Calculated properties

1. NaSrSb (P-62m): PBEsol volume 31.1 Å³ per atom
2. Mo$_{2}$NbCN$_{2}$ (I4mm, tetragonal): PBEsol volume 10.6 Å³ per atom
3. ordered LiZnAs$_{0.5}$P$_{0.5}$ (P$\bar{4}$m2, tetragonal): PBEsol volume 16.1 Å³ per atom
4. Pd: PBEsol volume 14.6 Å³ per atom; vs observed: volume 14.71 Å³/atom (diffraction)
5. RuWMo$_{2}$ (Fm$\bar{3}$m, cubic): PBEsol volume 15.0 Å³ per atom
6. hexagonal LaBr$_{3}$: PBE volume 32.3 Å³ per atom; vs observed: volume 30.98 Å³/atom (diffraction)
7. 3C-SiC (F-43m), at 4 GPa: PET-OMAD-S (machine-learned potential) volume 10.2 Å³ per atom; vs observed: SiC (F-43m) at ambient pressure: volume 10.35 Å³/atom (diffraction)
8. rosiaite-type CaSb$_{2}$O$_{6}$: r2SCAN volume 13.4 Å³ per atom; vs observed: volume 13.27 Å³/atom (294 K, diffraction)
9. GaAs, [110] axis strained uniaxially by -1.2%: Tersoff (force field) volume 22.5 Å³ per atom; vs observed: unstrained GaAs (F-43m): volume 22.59 Å³/atom (diffraction)
10. hexagonal TiB$_{2}$, at p = 1.5 GPa: PBE volume 8.5 Å³ per atom; vs observed: TiB2 (P6/mmm) at ambient pressure: volume 8.59 Å³/atom (diffraction)
11. alpha-LiAlO$_{2}$, at p = 3 GPa: PBE volume 8.1 Å³ per atom; vs observed: LiAlO2 (P41212) at ambient pressure: volume 10.52 Å³/atom (diffraction)
12. TiAgCuRu (P4mm, tetragonal): MACE-MPA-0 (machine-learned potential) volume 15.1 Å³ per atom
13. delafossite CuInO2 (R-3m): PBE volume 14.3 Å³ per atom; vs observed: volume 13.60 Å³/atom (diffraction)
14. rock-salt SrS (Fm$\bar{3}$m, cubic): PBEsol volume 26.6 Å³ per atom; vs observed: volume 27.14 Å³/atom (diffraction)
15. ZrTaC$_{2}$ (P4/nmm, tetragonal), 2/2 superlattice: PBEsol volume 11.8 Å³ per atom
16. orthorhombic BaBr$_{2}$ (Pnma, orthorhombic): LDA volume 31.5 Å³ per atom; vs observed: volume 33.90 Å³/atom (diffraction)